Crystal, Symmetry, System, Functional, Remark, Theoretical band gap [eV], observed
CsLaS2O8, P-3m1, -, HSE06, -, 6.79, -
In2Hf2N, R-3m, at a pressure of 4 GPa, HSE06, -, 0.00, -
ordered Mg0.5Zn0.5O, P4/mmm, -, PBEsol+D3, -, 1.65, "Mg0.5Zn0.5O (alloy): band gap 4.5 eV (film, metastable solid solution)"
zinc-blende InSb, F-43m, -, HSE06, -, 0.31, band gap 0.16 eV
MoC, Cmcm, at a pressure of 4 GPa, HSE12, -, 0.00, "MoC (phase not stated) at ambient pressure: band gap 0 eV (a metal, no gap)"
TiNiAl4, Amm2, -, rMS-RPBEl, -, 0.00, -
HfSn2SiO8, Imm2, -, PBE0, -, 4.58, -
2H-MoTe2, -, -, DD-r2SCANH, -, 1.14, "band gap 1.0 eV (indirect, bulk)"
CuPd2Zr, I4/mmm, with the lattice vectors of ZrPd2Au, HISS, -, 0.00, -
FeNb5, Cmmm, with the lattice vectors of V5Fe, SCAN+rVV10, -, 0.00, -
LaGa6Si, P4/mmm, -, HSE06, -, 0.00, -
Zn3BeAt8, C2, -, HSE06+D3, -, 3.27, -
NaCl-type SrS, -, -0.8% strain applied along the [111] axis, DD-r2SCANH, -, 4.12, unstrained SrS (Fm-3m): band gap 4.1 eV (298 K)
PbSnGe3Si3, Pm, -, PBEsol, -, 0.00, -
CrMo2NbO6, R3, -, r2SCAN, doubtful, 0.00, -
ordered Ti0.25Zr0.75N, Pmmm, -, HSE12s, -, 0.00, -
wurtzite CdS, P63mc, -, HLE17, -, 2.24, band gap 2.42 eV (bulk)
TlRbCs2Cl4, I4/mmm, -, r2SCAN+D3(BJ)-ATM, -, 4.38, -
BiY2SbTe6, Pm, -, DD-RSH-CAM+SOC, -, 0.51, -
AuYS2, R-3m, -, r2SCAN, -, 2.15, -
Mn2NbSc, P4/mmm, -, r2SCAN+rVV10, -, 0.00, -
NbRh, P4/mmm, +1.2% shear strain between [100] and [001], HISS, -, 0.00, "unstrained NbRh (L1_0, P4/mmm): band gap 0 eV (a metal, no gap)"
AgLaBaS3, Cmcm, -1.5% strain applied along the [001] axis, HSE06, -, 2.71, -
CdGeAs2, P-4m2, -, PBEsol, -, 0.00, CdGeAs2 (I-42d): band gap 0.53 eV (0 K)
Ga2ZnCuSr, I-4m2, with the lattice vectors of SrAuZnGa2, HSE06, -, 0.00, -
SnPb2I6, C2/m, -, HSE06, -, 2.63, -
InGa5P6, P3m1, -, HSE06, -, 1.71, -
Ga5PAs3Sb, Imm2, -, SCAN+rVV10, -, 0.51, -
NiLiP, P4/nmm, -, PBEsol, -, 0.00, -
IrRuMoO6, P3m1, -0.5% equibiaxial strain in (0001), LDA, -, 0.00, -
Zr3S2Se4, R3, +2% uniaxial strain along [0001], r2SCAN+D3(BJ), -, 0.84, -
NiCoFe2, F222, -, r2SCAN, -, 0.00, -